DFT results

Cr1 Na1 Te2 (space group Fd-3m, No. 227) by r2SCAN → largest atomic magnetic moment 3.29 Bohr magnetons, saturation magnetization 0.34 T, energy of the lowest non-ferromagnetic order relative to the ferromagnetic state 35 meV per magnetic atom [measured: Cr1 Na1 Te2 (P-3m1): saturation moment per atom 0.65 μB (single crystal, in a saturating field, 2 K, SQUID magnetometry)]